DFT results

Bi$_{3}$NbO$_{7}$ (C222$_{1}$, #20), neutral Bi on the Nb site, 44-atom cell, from the pure elements
functional: SevenNet-l3i5 (machine-learned potential)
formation enthalpy: 6.35 eV

TiNi$_{2}$Al (1 1 0) surface (Fm$\bar{3}$m, #225), 6.2 Å film
functional: r2SCAN+rVV10
work function φ: 4.31 eV

γ′-TaCo$_{3}$
functional: vdW-DF-C09
N(E) within ~0.4 eV of E$_{F}$: 1.116 states/eV per atom

La$_{4}$BiTe$_{7}$ (P$\bar{4}$m2, #115)
functional: PBEsol
remark: doubtful
N(E) within ~0.4 eV of E$_{F}$: 0.217 states/eV per atom

Ag$_{5}$Al$_{2}$ (R$\bar{3}$m, #166)
functional: PBEsol
remark: without LO-TO splitting
ω$_{max}$(Γ): 278 cm-1

Sn$_{2}$TiO$_{4}$ (P4$_{2}$/mbc, #135), Mo atom occupying a Sn lattice site, 1 in 8
functional: PBEsol
remark: doubtful: the moment doesn't fit the electron count, so bands are partly filled on this k-mesh
computed largest eigenvalue gap in the neighborhood of the Fermi level: 0.272 eV
computed energy gap between occupied and unoccupied states: 0.000 eV
measured: undoped Sn2TiO4 (P42/mbc): band gap = 1.5 eV (powder, surface photovoltage spectroscopy)

Ti$_{2}$In (11$\bar{2}$0) surface (P6$_{3}$/mmc, #194), 4.7 Å film
functional: LDA
N(E) within ~0.2 eV of E$_{F}$: 2.224 states/eV per atom

Rb$_{2}$KAg$_{3}$Sb$_{2}$ (R$\bar{3}$m, #166), Na atom occupying a K lattice site, 1 in 4
functional: N12
computed largest eigenvalue gap in the neighborhood of the Fermi level: 0.959 eV
computed energy gap between occupied and unoccupied states: 0.959 eV

zircon-type DyAsO$_{4}$ (1 1 0) surface, 5.0 Å film
functional: HSE06
valence band maximum below the vacuum level: 8.77 eV

1T-CoSe$_{2}$
functional: PBEsol+DMFT
largest persistent d-electron local moment in the paramagnet: 0.126 μ_B
instantaneous d-shell moment (maximum over sites): 1.362 μ_B
quasi-particle mass in units of the bare band mass: 1.189

BaSr$_{2}$Ga$_{2}$Si$_{2}$ (1 0 0) surface (Immm, #71), 10.4 Å film
functional: HSE12s
work function φ: 3.16 eV

MgCuP (F$\bar{4}$3m, #216), neutral Cu on the Mg site, 24-atom cell
functional: DD-r2SCANH
remark: doubtful
total spin moment m$_{s}$ of the cell: 0.249 μ_B
largest local magnetic moment (spin contribution): 0.025 μ_B

Cr$_{2}$NbMoN$_{4}$ (P3m1, #156)
functional: r²SCAN
elastic stiffness c33: 797.2 GPa
elastic stiffness c44: 222.2 GPa
isotropic Poisson ratio (VRH): 0.237
polycrystalline longitudinal sound velocity: 9.081 km/s
polycrystalline shear wave velocity: 5.333 km/s
Debye temperature from elastic wave velocities: 839.2 K

Sc$_{3}$Cu$_{3}$SeS$_{5}$ (P31m, #157)
functional: r²SCAN
directionally averaged hole effective mass (harmonic mean): 0.607 mₑ
polycrystalline shear modulus in the Voigt-Reuss-Hill approximation: 38.61 GPa
E$_{Hill}$: 101.1 GPa
alloy formation enthalpy from the P3m1 parent compounds ScCuSe$_{2}$ and ScCuS$_{2}$: 2.784 meV per atom
isotropic Poisson ratio (VRH): 0.309
polycrystalline longitudinal sound velocity: 5.769 km/s

MgAl$_{2}$O$_{4}$ spinel (Fd$\bar{3}$m, #227), Sn atom occupying a Mg lattice site, 1 in 8
functional: PET-MAD-S 1.6 (machine-learned potential)
ΔE$_{sub}$: 6.31 eV

Ir3ZnGa2 (P4/mmm), (110) surface, 6.4 Å film
functional: TM
work function φ: 5.07 eV

Nb2C (P-3m1), Cd substituting for Nb, 1 in 18
functional: PBEsol
N(E) within ~0.4 eV of E$_{F}$: 0.478 states/eV per atom

CrGe (P6/mmm, #191)
functional: HSE06
remark: doubtful: it includes the strain energy of another functional's geometry
ΔH$_{f}$: 0.48 eV/atom

NbMn4In (F-43m), neutral In vacancy, 24-atom cell
functional: PBEsol+DMFT
largest persistent d-electron local moment in the paramagnet: 3.170 μ_B
instantaneous d-shell moment (maximum over sites): 3.450 μ_B

Cu4ZnAl (C2/m), (010) surface, 5.2 Å film
functional: HSE06
computed band gap E$_{g}$: 0.00 eV

CaMgP (I4/mmm, #139)
functional: PBEsol
volume: 20.8 Å3/atom

Zn$_{2}$Si$_{2}$P$_{3}$As (C2, #5), S atom occupying an As lattice site, 1 in 4
functional: WC
remark: doubtful: it includes the strain energy of another functional's geometry
ΔE$_{sub}$: 0.12 eV

Mg$_{5}$Ni (1 0 1) surface (P4/mmm, #123), 9.0 Å film
functional: HISS
computed band gap E$_{g}$: 0.00 eV

LiLa$_{2}$FeO$_{6}$ (R$\bar{3}$, #148), Au atom occupying a Fe lattice site, 1 in 4
functional: PBEsol
remark: not the ground state
total spin moment m$_{s}$ of the cell: 9 μ_B
largest local magnetic moment (spin contribution): 2.228 μ_B